DFT results

We ran HSE06 on wurtz-stannite Ag2CdSiS4 and found that its calculated minimum direct band gap is 2.21 eV, its density is 4.47 g/cm^3 and its E_compound − E_competing phases is -16 meV/atom. As measured, it has a band gap of 2.56 eV (powder, diffuse reflectance).

When SrLa12Sn2TcO24 (R-3) is calculated with r2SCAN (remark: the magnetic order is undecided), the maximum local magnetic moment is 3.53 Bohr magnetons, the μ_0M_s is 0.08 T and the magnetic energy difference ΔE = E_other − EFM (lowest-energy other order) is 0.0 meV per magnetic atom.

We ran r2SCAN on NaZr2CS2 (P-3m1) and found that its bulk modulus is 100 GPa.

When the (112) surface of Hf2Rh2SnTe (P-4m2) is calculated with r2SCAN (remark: on (112), C next to Hf, H to Hf and Rh), the Ea(CH4(g) dissociative adsorption, r2SCAN) is 0.26 eV, the r2SCAN activation energy for dissociation of adsorbed CH4 is 0.58 eV, the r2SCAN transition-state energy for CH4 dissociation is 0.26 eV and the energy of dissociatively adsorbed CH4 with adjacent fragments, using the r²SCAN functional is -0.79 eV.